Computed values

CrBrI2 (Amm2) by PBEsol+SOC (remark: not the ground state) → magnetic moment 0.75 μB per atom
GdCu2Al3 (P6/mmm, No. 191) by r2SCAN+SOC → magnetic moment 1.18 μB per atom
RuNi3 (Pm-3m, No. 221), at the lattice parameters of RuPd3 by GGA-PBEsol → magnetic moment 1.06 μB per atom
Cu2CoGeTe4 (I-42m) by HSE06 (remark: not the ground state) → magnetic moment 0.37 μB per atom
Mn2FeSi (I4/mmm, No. 139) by LDA → magnetic moment 0.51 μB per atom
FePd3 (Pmmn, No. 59), AFM ↑↑↓↓ by LDA (VWN) → magnetic moment 0.00 μB per atom; vs experiment: FePd3 (Pm-3m): saturation moment per atom = 1.147 μB (experimental moment per unit cell)
MnSbS2Br (C2/m), -1% biaxial strain in the (001) plane by r2SCAN+rVV10 → magnetic moment 1.00 μB per atom
Pt2MnGa (Fm-3m), on the lattice of Ni2MnGa by GGA-PBEsol → magnetic moment 0.93 μB per atom
CaMn2C2 (Fddd, No. 70), ↑↓↑↓ spin stacking of (010) planes by r²SCAN → magnetic moment 0.00 μB per atom
Pd2Ni (I4/mmm, No. 139), ↑↓↑↓ spin stacking of (101) planes by HSE03 → magnetic moment 0.00 μB per atom
PdCo6Sn4 (P3m1, No. 156) by r²SCAN → magnetic moment 0.72 μB per atom
iron digermanide (FeGe2) (I4/mcm, No. 140), under uniaxial strain of +1.5% in the [001] direction by GGA-PBEsol → magnetic moment 0.35 μB per atom